Calculated properties

compound & symmetry & case & method & remark & result & experiment \\
\hline
IrIn3 & Pnma & (110) surface, 11.1 Å film & GGA-PBEsol & - & calculated band gap 0.00 eV & bulk IrIn3 (P42/mnm): band gap 0 eV (metallic, no gap) \\
TiRh4Al5 & P4/mmm & (110) surface, 8.3 Å film & GGA-PBEsol & - & surface energy 2.05 J/m2 & - \\
MgZn2S2Se & Imm2 & (100) surface, 11.7 Å film & r2SCAN+D3(BJ)-ATM & - & surface energy 0.61 J/m2 & - \\
WAlO4 & Cmmm & Ta substituting for W, 1 in 4 & WC & doubtful: it includes the strain energy of another functional's geometry & substitution energy -2.67 eV & - \\